Computed values

Task: estimate the r2SCAN result for TiVO4(100) (space group P-42_1m, No. 113) (6.8 Å thick).
Answer: magnetic moment 0.17 μB/atom

Q: What does PBEsol give for the (10-10) surface of Al2Cu (space group P-3m1) (9.8 Å film)?
A: The work function is 4.02 eV.

Q: What does PBE+D4 give for a two-dimensional crystal of GaS (space group P-6m2, No. 187) (1 layer thick)?
A: The ionization potential is 6.29 eV.
When GaS (P63/mmc) is measured, the ionisation energy is 6.5 eV.

Task: estimate the PBE result for the (110) surface of B2 TiRu (space group Pm-3m) (6.5 Å film).
Answer: surface energy 2.56 J/m2

Q: What does r2SCAN give for BiCl2F (space group P4/mmm, No. 123)?
A: The density is 3.773 g/cm³, the mean distance to the nearest neighbour is 2.477 Å, the mean distance from F to its 2 nearest neighbours is 2.251 Å and the mean distance from Cl to its 2 nearest neighbours is 2.702 Å.

Q: What does PBEsol give for TiSi3C4(11-20) (space group P3m1, No. 156) (7.8 Å thick)?
A: The ionization potential is 4.90 eV.

Task: estimate the LDA result for an Al-for-Ge substitution (4-fold site) in gamma-Ge3N4 (substitution level 1/12).
Answer: substitution energy -0.92 eV

Q: What does optB88-vdW give for Ta3W3C5 (space group Cm, No. 8)?
A: The volume is 11.6 Å³/atom.

Q: What does RPBE give for NaBS2(110) (space group P2_1/c, No. 14) (8.5 Å thick) (remark: doubtful: it includes the strain energy of another functional's geometry)?
A: The surface energy is 0.24 J/m2.

Task: estimate the r2SCAN result for ZrScAgHg5 (space group Amm2, No. 38).
Answer: density of states within about 0.4 eV of the Fermi level 0.565 states/eV per atom and energy of mixing from ZrScHg6 and ZrScAg6 in the P-6m2 structure -16.58 meV/atom

Task: estimate the MS2 result for a P-for-S substitution in WSSe (space group P-3m1, No. 164) (substitution level 1/8) (remark: doubtful: it includes the strain energy of another functional's geometry).
Answer: substitution energy 1.80 eV

Q: What does LDA give for Sb4SeTe5 (space group C2/m, No. 12)?
A: The volume is 30.7 Å³/atom.

Task: estimate the PBE result for SnGeSb2Te5(010) (space group Cm, No. 8) (9.3 Å thick).
Answer: work function 4.68 eV

Q: What does HSE06@PBE give for the (11-20) surface of hexagonal Li3P (space group P63/mmc) (6.3 Å film)?
A: The calculated band gap is 1.64 eV.

Q: What does PBE0@PBE give for InAlN2(010) (space group Pmc2_1, No. 26) (11.6 Å thick)?
A: The calculated smallest direct gap is 2.754 eV.
As measured, Al0.5In0.5N (alloy, wurtzite, P63mc) has an optical gap of 2.56 eV (film, sputtered on sapphire, degenerate n-type 10^20-10^21 cm-3, Burstein-Moss shifted).

Task: estimate the PBE+D3(BJ) result for a neutral Ge-on-Si antisite (site 1 of 2) in Si2CGe (space group Pmc2_1, No. 26) (32 atoms per supercell).
Answer: density of states within about 0.4 eV of the Fermi level 0.104 states/eV per atom

Task: estimate the PBE result for a neutral vacant Hf site (site 2 of 2) in Hf3ZrO8 (space group I-42m, No. 121) (24 atoms per supercell).
Answer: mean outward shift of the defect site's first shell of neighbours 0.148 Å and largest shift of a host atom 0.190 Å

Task: estimate the PBE result for a neutral vacant Hf site in CaHfNi2C2 (space group P-4m2, No. 115) (24 atoms per supercell).
Answer: density of states within about 0.4 eV of the Fermi level 0.447 states/eV per atom

Task: estimate the r2SCAN+D3(BJ) result for Al(001) (22.1 Å thick).
Answer: surface energy 1.40 J/m2
In experiments on Al (Fm-3m), the mean surface energy is 1.14 J/m² (in ultra high vacuum or helium).

Task: estimate the PBE result for orthorhombic NiSi(100) (space group Pnma, No. 62) (5.1 Å thick).
Answer: work function 4.89 eV
In the lab, NiSi (Pnma) shows a work function of 4.82 eV.

Q: What does PBE give for Ta2VC3 (space group I4/mmm, No. 139)?
A: The elastic constant C33 is 633.5 GPa and the elastic constant C44 is 168.2 GPa.

Task: estimate the PBEsol result for Zn substituting for Al in MoAlSi (space group P3212) (1 in 9).
Answer: density of states within about 0.4 eV of the Fermi level 0.430 states/eV per atom

Q: What does LAK give for Al2In3GaN6 (space group Cm, No. 8) (remark: doubtful: it includes the strain energy of another functional's geometry)?
A: The energy of mixing from Al5GaN6 and In5GaN6 in the P31m structure is 32.75 meV/atom.

Task: estimate the r2SCAN result for Ga3Al2AsSb4 (space group Imm2) (remark: doubtful).
Answer: electron effective mass 0.07 m_e

Q: What does PBEsol give for Hf2SnSiO8 (space group P-1, No. 2)?
A: The mean distance from Sn to its 6 nearest neighbours is 2.063 Å.

Task: estimate the PBEsol result for a neutral H vacancy in δ-TiH2 (space group Fm-3m) (48-atom cell, Ti-rich).
Answer: formation energy 0.04 eV

Task: estimate the HSE06 result for a Nb-for-Te substitution in Li2ZrTeO6 (space group R3, No. 146) (substitution level 1/4).
Answer: calculated widest gap near the Fermi level 3.871 eV, calculated gap between filled and empty levels 0.487 eV, net spin moment of the cell 1 μB and largest spin moment on one atom 0.257 μB
In the lab, undoped Li2ZrTeO6 (R3) shows a band gap of 4.08 eV.

Task: estimate the PBE result for a neutral vacant La site in hexagonal LaCl3 (lanthanum-rich, 24 atoms/cell).
Answer: formation energy 12.64 eV

Q: What does PBEsol0 give for FeScO3 (space group R32, No. 155)?
A: The calculated widest gap near the Fermi level is 4.801 eV, the calculated gap between filled and empty levels is 4.801 eV and the largest spin moment on one atom is 3.947 μB.
In experiments on FeScO3 (R3c), the ordered moment is 3.71 μB (for Fe, 5 K, neutron powder diffraction).

Task: estimate the PBE+D3 result for the (010) surface of In2GaAsSb2 (space group Imm2) (6.7 Å film).
Answer: surface energy 0.58 J/m2

Q: What does SevenNet-l3i5 (machine-learned potential) give for cubic perovskite KBiO3 (space group Pm-3m)?
A: The highest zone-centre vibration of the computed cell is 596.7 cm⁻¹.

Q: What does r2SCAN give for a neutral Ga-on-Li antisite (8-fold site) in Li2Ga (space group Cmcm, No. 63) (gallium-rich, 36 atoms/cell)?
A: The formation energy is -0.25 eV.